{"formula": "Ba3Sr4Ge13", "sg": "P21/m", "xc": "PBEsol", "formation energy [eV per atom]": -0.5}
{"formula": "La4NiAg", "sg": "F-43m, #216", "case": "(110)-oriented surface, without spin polarization", "xc": "r2SCAN", "surface energy [J/m²]": 0.8}
{"formula": "GeSi4H2I", "sg": "C2/m, #12", "xc": "r2SCAN+rVV10", "formation energy [eV per atom]": 0.0}
{"formula": "Mg2AlO2(BO3)", "sg": "Pbam, #55", "xc": "HSE06", "computed least direct gap [eV]": 7.39}
{"formula": "RbNbO3", "sg": "P4mm", "xc": "HSEsol", "volume [Å³ per atom]": 16, "experiment": "RbNbO3 (P-1): volume = 17.24 Å³/atom (diffraction)"}
{"formula": "Ti3N2Cl2", "sg": "R-3m", "xc": "r2SCAN", "bulk modulus [GPa]": 53}
{"formula": "MgSc7In23TcS48", "sg": "R3, #146", "xc": "r2SCAN", "remark": "the magnetic order is undecided", "net magnetic moment [μB per atom]": 0.0}
{"formula": "In8Ga24O47Te", "sg": "P1", "xc": "HSE06", "computed band gap [eV]": 2.2}